| Crystal | Space group | System | Method | Result | experiment |
|---|---|---|---|---|---|
| N2H8AtCl | F-43m, No. 216 | - | DFT (r2SCAN) | computed minimum direct band gap 4.111 eV | - |
| In2Ga2AsP3 | C2, No. 5 | - | SCAN+rVV10 | formation energy from the elements -0.36 eV atom⁻¹ | - |
| CuGaSe2 | P-4m2 | - | BEEF-vdW | volume 23.2 Å3/atom | CuGaSe2 (I-42d): volume 21.76 Å³/atom (293 K, diffraction) |
| SrPdMg | P-6m2 | on the lattice of SrPdIn | DFT (PBEsol) | DOS within ~0.2 eV of E_F 0.431 states/eV per atom; average v_F 6.403 10⁵ m/s; direction-averaged Drude plasma frequency 4.667 eV; free-carrier plasma energy in the ab plane 5.048 eV; c-axis Drude plasma frequency 3.792 eV; mean ρ_0 × λ over crystal directions 16.74 10⁻¹⁶ Ω m² | - |